Simulation summary

formula; space group; system; method; remark; result; expt.
hexagonal ReSeO₆; P6/mmm, #191; at 3 GPa; DFT (PBE); doubtful; average DOS within approximately ±0.4 eV of the Fermi level 0.196 states/eV per atom; -
trigonal GaB₅P₆; P31m, #157; -; PET-OMat-S (machine-learned potential); -; "Hill shear modulus 120.7 GPa; Young's modulus (Voigt–Reuss–Hill average) 278.9 GPa; elastic stiffness c11 310.3 GPa; elastic stiffness c12 61.16 GPa; elastic stiffness c13 27.89 GPa; elastic stiffness c33 358.2 GPa"; -
PbHgSe₂ (lead mercury selenide); -; atomically thin sheet, +1.5% biaxial strain in its plane; PBEsol+D3; -; electron effective mass m* 0.09 m_e; -
monoclinic W₂Mo₂S₅Se₃; Cm, #8; -; GW (G₀W₀@PBE); -; calculated band gap 1.17 eV; -
trigonal MgZn₄CuO₆ (magnesium zinc copper oxide); P3m1, #156; on the lattice of MgZn4CdO6; DFT (PBE); -; "avg. NN distance rNN 2.026 Å; avg. NN distance at the Cu site (4 neighbors) 2.036 Å"; -
Sn4S2SeTe; Pm; -; DFT-LDA; -; calculated minimum direct band gap 0.726 eV; -
monoclinic HfPt₂CoSi₄ (hafnium platinum cobalt silicide); Pm, #6; -; DFT (PBE); -; ΔHf -0.49 eV per atom; -
In₂SbBr; -; atomically thin sheet, on the lattice of In2SbCl; vdW-DF-C09; -; calculated band gap 1.11 eV; -
monoclinic SiGe; P2/c, #13; +4.5% biaxial strain in the (001) plane, other dimensions held; PET-MAD-S 1.6 (machine-learned potential); -; "E_strain 38.01 meV/atom; mean in-plane stress σ∥ (positive = tensile) 7.172 GPa"; -
high quartz (SiO₂); -; -; DFT-LDA; doubtful; hole effective mass mh* harmonically averaged over directions 2.347 m_e; -
Pt3NiSi4; Pm; -; RPBE; doubtful: it includes the strain energy of another functional's geometry; ΔHf -0.59 eV per atom; -
orthorhombic Sr₂CuO₃ (strontium copper oxide); Immm, #71; -; DFT (PBEsol); -; "crystallographic density Dx 5.559 g/cm3; avg. NN distance rNN 2.123 Å; lattice constant a 3.495 Å; cell parameter along the b axis 3.914 Å; cell parameter along the c axis 12.52 Å; avg. NN distance at the Sr site (7 neighbors) 2.580 Å"; a = 12.709, b = 3.914, c = 3.499 Å (orthorhombic, linear Cu-O chains, powder X-ray diffraction, on the paper's own axes)